Calculated properties

PET-OMat-S (machine-learned potential) run on TiZrVSi6 (P2) finished: bulk modulus = 142 GPa
DFT-r2SCAN run on BaFe2TiO6 (R3), +2% uniaxial strain along [0001] finished: lattice constant a = 5.319 Å, lattice constant c = 14.58 Å, density = 5.476 g/cm³, mean distance to the nearest neighbour = 2.014 Å, shortest distance from O to its first shell of neighbours = 1.922 Å, longest distance from O to its first shell of neighbours = 2.199 Å
r²SCAN+rVV10 run on trigonal ScGaS₃ (scandium gallium sulfide) (P3m1, #156) finished: calculated smallest direct gap = 1.661 eV
PBE+U run on monoclinic Rb₃CoO₃ (rubidium cobalt oxide) (P2₁/c, #14) finished: energy of formation = -1.48 eV/atom
DFT-PBEsol run on SnGeS₂Se₂, free-standing 2D crystal, uniaxial strain ε_xx = +2%, x ∥ shortest lattice vector finished: ionization energy = 5.97 eV
DFT-PBEsol run on orthorhombic HfWO₅ (hafnium tungsten oxide) (Pmc2₁, #26), fixed TiWO₅ cell finished: mean distance to the nearest neighbour = 1.859 Å, mean distance from the Hf site to its 5 nearest neighbours = 2.006 Å
vdW-DF-C09 run on Pb2ZrTiO6 (Pmm2) finished: volume = 13.5 Å³/atom
PET-OMat-S (machine-learned potential) run on Mo2S3Te (P3m1) (remark: doubtful: it includes the strain energy of another functional's geometry) finished: energy of formation = -0.66 eV/atom
DFT-PBE run on double perovskite Sr₂CuWO₆, uniaxially strained by +3% along [100], zero transverse strain finished: largest spin moment on one atom = 0.604 μB, energy relative to the unstrained cell = 7.079 meV/atom, uniaxial stress, positive in tension = 6.048 GPa; vs experimental value: Sr2CuWO6 (I4/m): ordered moment = 0.57 μB (for Cu, at 3 K, by neutron diffraction, on a powder)
DFT-r2SCAN run on rocksalt GeS finished: lattice constant a = 5.388 Å, density = 4.445 g/cm³, mean distance to the nearest neighbour = 2.694 Å; vs experimental value: GeS (amorphous): density = 3.31 g/cm³ (freshly precipitated powder)
DFT (LDA) run on KRbSn2O3 (R-3m), +1.6% biaxial strain in the (0001) plane (remark: doubtful) finished: static permittivity = 13.6
DFT-PBE run on monoclinic Ti₂ZrMoC₄ (titanium zirconium molybdenum carbide) (C2/m, #12), under biaxial strain of +1.5% in the (001) plane finished: density of states within about 0.2 eV of the Fermi level = 0.351 states/eV per atom
DFT-PBEsol run on tetragonal Na-Al-Ga compound NaAlGa (P4/nmm, #129) (remark: doubtful) finished: lattice constant c = 7.818 Å, mean distance from the Ga site to its 4 nearest neighbours = 2.699 Å
PET-OMat-S (machine-learned potential) run on hexagonal Ni-Ru-Al compound NiRuAl₆ (P6̄m2, #187) (remark: without LO-TO splitting) finished: top optical phonon = 397 cm-1
MACE-MPA-0+D3(BJ) (machine-learned potential) run on InGa3PAs3 (Pm), -0.75% uniaxial strain along [010] finished: energy relative to the unstrained cell = 0.350 meV/atom, uniaxial stress, positive in tension = -0.637 GPa
DFT-PBE run on orthorhombic Ge₂ZrTiO₆ (Pmm2, #25) finished: density = 4.675 g/cm³, mean distance to the nearest neighbour = 1.906 Å, lattice constant a = 3.922 Å, lattice constant b = 5.683 Å, lattice constant c = 6.062 Å, mean distance from the Ge site to its first shell of neighbours = 2.245 Å
GFN1-xTB (tight binding) run on rhombohedral In₃Ga₂PAs₄ (R3m, #160) finished: volume = 25.4 Å³/atom
optB86b-vdW run on FePtPdNi (Pmmm) finished: volume = 13.3 Å³/atom
DFT-PBEsol run on monoclinic Pt₂GeSi (P2₁/m, #11), under biaxial strain of +0.5% in the (001) plane finished: longest distance from Pt to its first shell of neighbours = 3.068 Å, strain normal to the (001) plane = -0.523 %
DFT-r2SCAN run on SnGeS2 (R-3m) finished: volume = 22.0 Å³/atom
RPBE+D3 run on CuPt-ordered InGaP₂ (remark: without LO-TO splitting) finished: top optical phonon = 351 cm-1; vs experimental value: InGaP2 (alloy, F-43m): highest zone-centre phonon = 372 cm⁻¹ (infrared transmission)
PBE+D3(BJ) run on monoclinic Re₂WMoTe₈ (rhenium tungsten molybdenum telluride) (Pm, #6) finished: volume = 24.3 Å³/atom
HSE06@PBE run on MoW3Se8, sheet, +3% biaxial strain in its plane finished: ionization energy = 5.43 eV
DFT-PBEsol run on orthorhombic GeSiO₄ (C222₁, #20), under biaxial strain of +0.5% in the (010) plane finished: longest distance from Si to its first shell of neighbours = 1.630 Å, strain normal to the (010) plane = -0.125 %
r²SCAN+D3(BJ) run on rhombohedral Bi₂Sb₂SeTe₅ (R3m, #160) finished: calculated smallest direct gap = 0.194 eV
DFT-PBEsol run on trigonal Hf₂TiO₆ (hafnium titanium oxide) (P3̄m1, #164) finished: density = 9.164 g/cm³, mean distance to the nearest neighbour = 2.104 Å, lattice constant a = 3.516 Å, lattice constant c = 8.479 Å, mean distance from the Ti site to its 8 nearest neighbours = 2.099 Å
DFT-PBEsol run on NiAs-type VS finished: volume = 12.8 Å³/atom; vs experimental value: volume = 14.21 Å³/atom (diffraction)
DFT-PBEsol run on 2H-AlN, [0001] axis strained uniaxially by -1% finished: static permittivity = 8.7; vs experimental value: unstrained AlN (P63mc): static permittivity = 8.8 (at 10 GHz)
DFT-PBE run on rhombohedral Pd₃Bi₂S₂ (palladium bismuth sulfide) (R3̄m, #166), [0001], [11̄00] shear strain component = +3.6% finished: density of states within about 0.2 eV of the Fermi level = 0.446 states/eV per atom
GFN1-xTB (tight binding) run on orthorhombic NbW₃Se₈ (niobium tungsten selenide) (Pmm2, #25) finished: lowest optical phonon at the zone centre (negative if imaginary) = 20.58 cm⁻¹
DFT-r2SCAN run on trigonal Au-Co-Sn compound AuCoSn₂ (P3m1, #156), (0001) in-plane biaxial strain of +1.5%, no out-of-plane cell relaxation finished: density of states within about 0.4 eV of the Fermi level = 0.652 states/eV per atom
DFT-PBEsol run on Pb2ZnS2Se (I-4m2) finished: energy of formation = -0.39 eV/atom